Calculated properties

At the DFT-PBEsol level, C substituting for B (4-fold site) in KB3H8 in P21/m (1 in 12) shows a cell spin magnetic moment of 0.999 μB and a largest atomic spin magnetic moment of 0.250 μB.

At the optB88-vdW level, the (100) facet of HfLa4As5 in I4, no. 79 (9.4 Å film) (remark: doubtful) shows a N(E) within ~0.2 eV of E_F of 0.396 states/eV per atom.

At the DFT-PBEsol level, GaF3 in R-3m, no. 166 (remark: doubtful: two programs disagree under PBEsol) shows a bulk modulus B_0 of 120 GPa. In experiments on GaF3 (R-3c), the bulk modulus is 28 GPa (powder, angle-dispersive X-ray diffraction up to 10 GPa).

According to SevenNet-0 (machine-learned potential), Mg8La in I4/mmm (remark: doubtful: it relaxed to a cell whose proportions differ from the given one's by over 8%; without LO-TO splitting) has a highest phonon wavenumber at q = 0 (without LO–TO splitting) of 211 cm⁻¹.